Within r2SCAN+rVV10, defect chalcopyrite Ga2ZnTe4 [I-4, no. 82] is found to have an atomic volume of 30 Å3/atom.
Within strained cells' levels (r2SCAN, without spin-orbit coupling), Ba3RhC3N3 [P6_3/m, no. 176] is found to have a valence-band deformation potential of 1.5 eV.
MgB4 [Pnma] (temperature: 300, mass of: Mg, mass: 4.0) was studied in Boltzmann equation in the hybrid HSE06, with Mg's mass set to 4, where its coherence fraction κ_C/κ_L at 300 K (HSE06 phonon BTE, one element's mass changed) equals 1.65 %, its relative contribution of four-phonon processes to the scattering of heat-carrying modes at 300 K, from the HSE06 Boltzmann transport equation with the atomic mass of one element modified equals 5.1 %, its phonon mean free path at 50% cumulative lattice thermal conductivity at 300 K (BTE, HSE06, one element's mass changed) equals 159.1 nm, its a-axis phonon thermal conductivity κ_ph at T = 300 K from HSE06 Boltzmann transport with one element's mass artificially changed equals 36.12 W/(m·K), its HSE06 phonon thermal conductivity in the b direction at 300 K from Boltzmann transport theory with one element's mass artificially altered equals 50.99 W/(m·K) and its κ_lat,c (300 K, BTE, HSE06, mass substitution on one element) equals 36.54 W/(m·K).
AlCd2AgS4 [Pmn2_1, no. 31] was studied in HSE06, where its calculated smallest direct gap equals 2.63 eV, its volumetric mass density equals 4.32 g/cm^3 and its energy above the convex hull of competing phases equals -3 meV atom⁻¹.
ZnCu2GeTe2S2 [Pmn2_1, no. 31] was studied in r2SCAN, where its net magnetic moment μ equals 0.0 μ_B/atom.
Within HSE06+D3, CaBi2Te4 [R-3m] (temperature: 300) is found to have a κ_ph at 300 K along the most thermally conductive direction, from the BTE at the HSE06 level of 3.49 W/(m·K), a mean phonon thermal conductivity κ_ph at 300 K for isotopically pure material (Boltzmann transport, HSE06) of 2.93 W/(m·K), a proportion of heat-carrying phonon scattering due to 4-phonon interactions at 300 K (Peierls-Boltzmann equation, HSE06 hybrid functional) of 9.5 %, a thermal-conductivity-weighted median phonon mean free path at 300 K from HSE06 BTE calculations of 32.7 nm, an aa component of the lattice thermal conductivity tensor at 300 K (phonon Boltzmann equation, DFT-HSE06) of 3.49 W/(m·K) and a lattice thermal conductivity along the b axis at 300 K from the Boltzmann transport equation with HSE06 of 3.49 W/(m·K).
BaZrN2 [P4/nmm] was studied in an optimally tuned hybrid with spin-orbit coupling, where its calculated band gap equals 2.0 eV. When it is measured, the band gap is 1.97 eV (polycrystal, optical absorption edge).
Within r2SCAN, Cu8Ge [I4/mmm, no. 139] is found to have a spectral width of the hyperbolic region of 0.00 eV, a chroma C* of 12, a perceptual lightness L* of 86, a CIE a* of 6, a yellowness (b*) of 11 and a minimum principal-axis plasma energy ħω_p,min of 6.99 eV.
Within r2SCAN, GaSiTe [R-3m, no. 166] is found to have an EPC constant λ at an n-type doping level of 0.1 electrons/atom (r2SCAN) of 1.12, a logarithmic moment ω_log of the r2SCAN Eliashberg spectral function at a doping level of 0.1 e⁻/atom of 7.9 meV, a r2SCAN-based critical temperature for superconductivity in anisotropic theory under n-type doping of 0.1 electrons per atom of 7.7 K and a r2SCAN superconducting transition temperature at a doping of 0.1 electrons per atom of 7.4 K.
Within r2SCAN, the (0001) Gd2Co7-type Ni7Pr2 surface is found to have a surface energy of 1.2 J/m^2.
Within r2SCAN, ZrOTe [P4/nmm, no. 129] is found to have a mean refractive index change per unit pressure of 118.09 10⁻³ per GPa, a maximum stress-optic constant C of 161.75 per TPa, a maximum M_2 (longitudinal acoustic mode) of 2614.94 10⁻¹⁵ s³/kg and a max. Brillouin FOM (n⁷p²/ρv) of 4816.3 10⁻⁹ m² s/kg.
GaSi3C3N [Pm, no. 6] was studied in r2SCAN, where its volumetric mass density equals 4.03 g/cm^3, its energy above the convex hull of competing phases equals 48 meV atom⁻¹ and its cohesive energy E_c equals 5.96 eV/atom.
BiSbS3 [Pnma, no. 62] was studied in r2SCAN+rVV10, where its atomic volume equals 25 Å3/atom.
Within HSE06, double perovskite TaInCa2O6 is found to have a calculated smallest direct gap of 5.85 eV and a calculated SOC-corrected band gap of 5.62 eV.
Sc3SiTe2 [Immm, no. 71] was studied in r2SCAN+rVV10, where its shear modulus G equals 46 GPa and its Young's modulus equals 114 GPa.
FeMn3Ge2 [Ibam, no. 72] was studied in r2SCAN, where its maximum on-site magnetic moment equals 3.72 Bohr magnetons, its net magnetization equals 0.00 T, its absolute DOS spin polarization at E_F equals 0.00 % and its E(lowest non-FM order) − E(FM) equals -18 meV per magnetic atom.
Sn5SbTe4 [I4/m] was studied in r2SCAN+rVV10, where its atomic volume equals 31 Å3/atom.
Within G0W0@r2SCAN, Zr3Mg3N [Fd-3m, no. 227] is found to have an excited-electron lifetime at 2 eV from one-shot GW of 5.1 fs, a G0W0 electron inelastic mean free path at 2 eV of 1.1 nm, a G0W0 electron inelastic mean free path at 5 eV of 0.2 nm, a τ_h at 2 eV (G₀W₀) of 2.5 fs and a hole IMFP at 2 eV (G0W0) of 0.6 nm.
Within r2SCAN, CrAgSe2 [R3m, no. 160] is found to have a ΔH_f of -0.6 eV/atom.
CrFeY2O6 [P2_1/c, no. 14] was studied in r2SCAN, where its ΔH_f equals -3.0 eV/atom.
Mg5SrSi2 [Immm, no. 71] was studied in phonons alone in r2SCAN, at 300 K, where its electron λ_mfp (300 K, r2SCAN, any SOC correction applied) equals 8.9 nm and its phonon-limited electrical resistivity at 300 K (r2SCAN, including any spin-orbit correction) equals 47.46 micro-ohm cm.
Al2La2Si3 [C2/m, no. 12] was studied in r2SCAN, where its volumetric mass density equals 4.25 g/cm^3, its energy above the convex hull of competing phases equals 72 meV atom⁻¹, its cohesive energy E_c equals 4.72 eV/atom and its D(E_F) equals 0.48 per eV per atom.
CdTi [P4/nmm, no. 129] was studied in PBEsol, where its atomic volume equals 18 Å3/atom. Measurements on it find a volume of 18.88 Å³/atom (diffraction).
PdSeS [P212121] was studied in r2SCAN+rVV10, where its LTC in the direction of easiest heat flow at 300 K from the phonon Boltzmann equation at the r2SCAN level equals 19.69 W/(m·K).
Within r2SCAN, the (0 1 0) InScS3 surface [Cmc2_1, no. 36] is found to have an IP of 6.8 eV.
Within r2SCAN, Al3RuY3Si2 [P-62m, no. 189] is found to have a net magnetic moment μ of 0.0 μ_B/atom.
AlSc2Si [Amm2, no. 38] was studied in r2SCAN, where its minimum over directions of the phonon-limited resistivity ρ at 300 K (r2SCAN, with SOC correction if any) equals 14.17 micro-ohm cm.
Within r2SCAN, the (1 0 7) Au2Mg3 surface [I4/mmm, no. 139] is found to have a work function φ of 3.7 eV.
Within Boltzmann equation in PET-MAD, on a structure that the potential relaxed and DFT didn't, BeZn2MgO4 [I-42m, no. 121] (temperature: 300) is found to have a direction-averaged lattice thermal conductivity at 300 K from the phonon BTE with a machine-learning interatomic potential of 27.80 W/(m·K), a lattice thermal conductivity along the most conductive direction at 300 K from the Boltzmann transport equation with a machine-learned potential of 29.99 W/(m·K), a MLIP-BTE phonon thermal conductivity at 300 K, minimised over all directions of 23.42 W/(m·K), a highest-to-lowest directional ratio of lattice thermal conductivity κ_l at 300 K obtained by solving the BTE with a machine learning potential (MLP) of 1.28, a directionally averaged lattice thermal conductivity κ_L of the isotopically pure crystal at 300 K from the phonon BTE with an ML potential of 30.18 W/(m·K) and a mean ratio of phonon linewidth to phonon frequency at 300 K from the Boltzmann equation with MLIP force constants of 0.70 %.
Within r2SCAN+U, Mn4PbO8 [C2/m, no. 12] is found to have a maximum on-site magnetic moment of 3.11 Bohr magnetons, a net magnetization of 1.09 T, an absolute DOS spin polarization at E_F of 89 % and an E(lowest non-FM order) − E(FM) of 12 meV per magnetic atom.
Within Boltzmann equation in r2SCAN+U+rVV10, BiO2 [C2/c, no. 15] is found to have a relative contribution of phonon coherences to the lattice thermal conductivity at 300 K (BTE, r2SCAN+U) of 5.52 %, a minimum over directions of the lattice thermal conductivity κ_l at 300 K from Boltzmann transport using r2SCAN with a Hubbard U correction of 3.79 W/(m·K), a lattice thermal conductivity anisotropy κ_max/κ_min at 300 K (r2SCAN+U, BTE) of 1.74, an average phonon linewidth-to-frequency ratio at 300 K from the Boltzmann transport equation with r2SCAN+U of 2.03 % and a directionally averaged lattice thermal conductivity κ_lat at 300 K from r2SCAN+U with van der Waals corrections of 4.9 W/(m·K).
TlSe-type InTlSe2 was studied in r2SCAN+rVV10, where its volumetric mass density equals 7.11 g/cm^3, its energy above the convex hull of competing phases equals -41 meV atom⁻¹ and its cohesive energy E_c equals 3.27 eV/atom. Measurements on it find a density of 7.18 g/cm³ (tetragonal, single crystal, 293 K).